r2SCAN run on delafossite silver aluminate (R-3m) finished: median of the optical transition energies = 5.380 eV
MACE-MPA-0+D3(BJ) (machine-learned potential) run on orthorhombic C6H10N2O4 (Ibam), 8 GPa finished: V/N = 7.0 A^3/atom; vs expt.: C6H10N2O4 (Ibam) at ambient pressure: volume = 8.17 Å³/atom (293 K, diffraction)
MVS run on hexagonal Ir3Cr (P6_3/mmc), [0001] axis strained uniaxially by +1.5% finished: net magnetic moment μ = 0.30 μ_B/atom
r2SCAN run on monoclinic Cr2CaS4 (P2/m), all spins aligned parallel finished: net magnetic moment μ = 0.86 μ_B/atom
PBEsol run on tetragonal Co4EuP3 (P4/mmm), +1% (001) biaxial strain finished: density of states N(E) averaged over approximately E_F ± 0.2 eV = 0.652 states/eV per atom, spin polarization near E_F = 24.80 %, largest local spin magnetic moment μ_spin = 6.656 Bohr magnetons, strain energy = 2.317 meV atom⁻¹, mean in-plane stress (negative in compression) = 2.640 GPa
B1WC run on rhombohedral ZnBa3Se4 (R-3c), [0001] axis strained uniaxially by +0.8% finished: threshold energy for strong absorption (10 per micrometer) = 3.521 eV, 589 nm reflectivity = 16.46 %, index of refraction at 589 nm = 2.365, extinction coefficient κ (λ = 589 nm) = 0.000, index of refraction at 193 nm = 2.368, extinction coefficient κ (λ = 193 nm) = 1.855
DD-RSH-CAM run on zircon-type gadolinium vanadate, +1.5% (100) biaxial strain finished: calculated band gap = 5.77 eV
mBEEF run on tetragonal Ga4AuPt3Sr2 (P-4m2), -1% (001) biaxial strain finished: density of states N(E) averaged over approximately E_F ± 0.2 eV = 0.464 states/eV per atom
evGW@r2SCAN run on Sr2Ga2Se5 (Ima2) finished: calculated E_g (direct) = 1.235 eV
HSE06 run on K3GaF6 (I4/m) finished: calculated E_g (direct) = 8.350 eV
LDA run on orthorhombic copper germanium telluride (Imm2), [001] axis strained uniaxially by -0.5% finished: density of states N(E) averaged over approximately E_F ± 0.2 eV = 0.183 states/eV per atom
r2SCAN run on trigonal Al6CuIr3 (P3m1) finished: unit cell dimension a = 4.164 angstrom, cell length c = 10.25 angstrom, density = 8.655 g/cm^3, mean nearest-neighbor separation = 2.490 angstrom, min. Al–1NN distance = 2.435 angstrom, largest Al–ligand distance in the first coordination shell = 3.161 angstrom
MACE-MPA-0 (machine-learned potential) run on trigonal PtIrCa2O6 (P-3m1) finished: elastic modulus C11 = 119.5 GPa, elastic modulus C12 = 57.37 GPa, elastic modulus C13 = 65.73 GPa, elastic modulus C33 = 246.5 GPa, elastic modulus C44 = -42.72 GPa
HSE06+D3(BJ) run on monoclinic C16H6S6 (C2/c), 1.5 GPa finished: electron effective mass = 2.39 m₀
HISS run on orthorhombic ZnPt (Pmmn) finished: density of states N(E) averaged over approximately E_F ± 0.2 eV = 0.249 states/eV per atom, avg. Fermi velocity v_F = 10.52 10⁵ m/s
PET-OMat-S (machine-learned potential) run on Ti3NbCu2 (P4/mmm), +1.2% biaxial strain in the (100) plane finished: strain energy = 0.554 meV atom⁻¹, mean in-plane stress (negative in compression) = 0.418 GPa
GLLB-SC run on orthorhombic PbH3Br (Cmc2_1) finished: directional harmonic mean hole mass ⟨1/m_h*⟩⁻¹ = 1.438 m₀
Stillinger-Weber (force field) run on Hg4SSe2Te (R3m), +1.5% biaxial strain in the (10-10) plane finished: V/N = 29.0 A^3/atom
revTPSS run on rhombohedral Ru2LuLaO6 (R3) finished: net magnetic moment μ = 0.20 μ_B/atom
r2SCAN run on orthorhombic CaAg2GeS2Se2 (Fmm2) finished: E_f = -0.76 eV per atom
HSE06 run on Ag2MnI6 (Fm-3m) finished: calculated band gap = 0.00 eV
PBEsol run on monoclinic SnIn2CdAs3P (Cc) finished: E_f = -0.12 eV per atom
PBEsol run on hexagonal Ni3Hf4 (P6/mmm), at the lattice parameters of Ta4Ni3 finished: elastic modulus C33 = 413.0 GPa, elastic modulus C44 = 62.45 GPa, ν_VRH = 0.324, polycrystalline longitudinal sound velocity = 4.916 km s⁻¹, polycrystalline transverse sound velocity = 2.510 km s⁻¹, Debye temperature derived from elastic moduli = 344.6 K
PBEsol run on orthorhombic Pt2Co3Fe3 (Fmmm), -0.75% (010) biaxial strain finished: largest Fe–ligand distance in the first coordination shell = 2.579 angstrom, lattice strain perpendicular to the (010) planes = 0.872 %